Simulation summary

LiZnAs [P6_3/mmc] | WC | cell volume per atom: 17.8 Å³ per atom
HfTi3Si2C6 [P3m1], (0001) plane strained biaxially by +1.5% | r2SCAN | relative change in the (0001) interplanar spacing: -1.082 %
ZnPtSn [F-43m] | r2SCAN | E_form: -0.49 eV per atom
CaAl2O4 [Fd-3m] | MS0 | cell volume per atom: 10.9 Å³ per atom [expt.: CaAl2O4 (P21/c): volume 12.76 Å³/atom (diffraction)]
Sn2SSeTe2 [Pm] | r2SCAN+D3(BJ) | crystal density: 5.863 g/cc | average distance from each atom to its closest neighbor: 2.751 angstrom | a-axis length: 6.383 angstrom | lattice parameter b: 3.935 angstrom | unit-cell parameter c: 6.807 angstrom | lattice parameter β (conventional cell): 90.01 deg
SrTiF5 [C2/c], at 6 GPa | PET-OMat-S (machine-learned potential) | cell volume per atom: 13.7 Å³ per atom
SrTiSi2O7 [Cmcm], ε = +1.5% along [001], all other strain components zero | HSE06 | calculated bandgap: 5.79 eV
Pt3Hg2 [P-3m1] | LAK | DOS within ~0.2 eV of EF: 0.596 states/eV per atom
ZrHfNiSi3 [Amm2], on the lattice of ZrTiNiSi3 | r2SCAN (remark: without LO-TO splitting) | ω_max(Γ): 416 cm⁻¹
BaSrCd2F8 [Cm] | r2SCAN | average ε∞: 2.332 | long-wavelength refractive index n∞ averaged over polarisation directions: 1.527
SOD-MgO | HSE06 | calculated bandgap: 4.47 eV [expt.: MgO (NaCl type, Fm-3m): band gap 8.0 eV]
PtNi5 [P-6m2], in the CoNi5 lattice | HSE06 | calculated bandgap: 0.00 eV
MnNi3S4 [P-43m], -1.5% biaxial strain in the (110) plane | r2SCAN | crystal density: 4.555 g/cc | average distance from each atom to its closest neighbor: 2.154 angstrom | minimum distance from Mn to its nearest neighbors: 2.140 angstrom | longest Mn bond length in the first coordination shell: 2.142 angstrom | relative change in the (110) interplanar spacing: 1.347 %
Hf4ON [Cmmm] | r2SCAN | DOS within ~0.2 eV of EF: 0.369 states/eV per atom | ħω_p (directional average): 3.735 eV | bulk resistivity × MFP, directional mean: 17.73 10⁻¹⁶ Ω m²
SrCaN12 [F222] | TPSS | calculated bandgap: 3.85 eV
TiRuFeGe [F-43m], -1.5% uniaxial strain along [001] | PBEsol | strain energy per atom: 3.018 meV per atom | axial stress under uniaxial loading (tensile positive): -5.072 GPa
V5Mo3 [Cmmm] | r2SCAN | room-temperature resistivity: 14.2 μΩ cm
DyTi2Co2 [I4/mmm], ε = +1.5% along [100], all other strain components zero | r2SCAN | total magnetic moment per atom: 1.02 μ_B/atom
TaNi5 [Cmmm] | PBEsol (remark: without LO-TO splitting) | ω_max(Γ): 277 cm⁻¹
Ca2Ge [Fm-3m] | HSE06 (remark: without LO-TO splitting) | ω_max(Γ): 193 cm⁻¹
ScRu3C [Pm-3m] | MACE-MPA-0 (machine-learned potential) | E_form: -0.28 eV per atom
Pb3ZnSTe3 [R3m] | r2SCAN (remark: doubtful: the cell's symmetry or starting geometry may have kept it from a lower structure) | cell volume per atom: 29.7 Å³ per atom
BaPd2Al [P63/mmc] | SevenNet-l3i5 (machine-learned potential) (remark: without LO-TO splitting) | ω_max(Γ): 287 cm⁻¹
Zn2SeTe [P3m1], under 1 GPa pressure | r2SCAN | min. optical phonon freq. at Γ (imag. as negative): 28.62 cm⁻¹